TiNbGe2Si2 (space group F222), -1% axial strain in the [010] direction | DFT-PBE | volume: 15.3 Å^3/atom
Si3Sn (space group P-4m2) | DFT (r2SCAN) | volume: 23.4 Å^3/atom
Ga6PAs5 (space group Cm), -2.25% biaxial (001) strain at constant perpendicular cell length | revPBE | calculated Eg: 0.73 eV
LaTe2I2, 2D slab, using the HfTe2I2 cell parameters | DFT-PBEsol | IP: 5.34 eV
SnGeSi4 (space group Cm) | DFT-PBEsol | calculated Eg: 0.00 eV
Zn4TeSe2S (space group P-42m) | PET-OMat-S+D3(BJ) (machine-learned potential) | volume: 23.2 Å^3/atom
SrPbZr2O6 (space group P4/mmm) | DFT (r2SCAN) | calculated min. direct gap: 3.453 eV
CsBiO3 (space group Pm-3m) | PW91 (remark: doubtful) | density of states N(E) averaged over approximately EF ± 0.2 eV: 0.666 states/eV per atom
cubic perovskite RbMgF3 | GW (G0W0@PBE) | calculated min. direct gap: 11.02 eV
HfTi2VO8 (space group P2) | DFT (LDA) | smallest first-neighbour distance of vanadium: 1.882 angstrom | maximum first-shell V–neighbour separation r_max: 1.924 angstrom
Pt4SiGe3 (space group Pm), +3% biaxial strain parallel to (001) | DFT (r2SCAN) | cell parameter a: 5.919 angstrom | length of lattice vector b: 3.785 angstrom | unit-cell parameter c: 5.923 angstrom | density ρ: 12.85 g/cm3 | mean nearest-neighbour distance: 2.466 angstrom | smallest first-neighbour distance of platinum: 2.393 angstrom
Sb2SeTe2 (space group R3m), -1% uniaxial strain along [11-20] | PBE+D3(BJ) (remark: doubtful) | calculated Eg: 0.19 eV [observed: unstrained Sb2SeTe2 (alloy, R-3m): band gap 0.42 eV (98 K, FTIR)]
KHgCl3 (space group Pm-3m) | vdW-DF-cx | volume: 28.2 Å^3/atom
orthorhombic KNbO3, +1% biaxial strain parallel to (100) | DFT-PBEsol | cell parameter a: 3.943 angstrom | length of lattice vector b: 5.738 angstrom | unit-cell parameter c: 5.755 angstrom | density ρ: 4.591 g/cm3 | mean nearest-neighbour distance: 2.069 angstrom | smallest first-neighbour distance of niobium: 1.877 angstrom [observed: KNbO3 (perovskite, Amm2): a = 4.007 Å (on the paper's own axes); unstrained KNbO3 (orthorhombic, Amm2): density 4.617 g/cm³]
K2CdF2Br2 (space group P4/mmm), using the K2CdF2I2 cell parameters | rev-vdW-DF2 | reciprocal of the direction-averaged inverse hole effective mass: 1.276 m₀
Si3C2Ge (space group I-4m2) | PET-OMAD-S (machine-learned potential) | volume: 13.2 Å^3/atom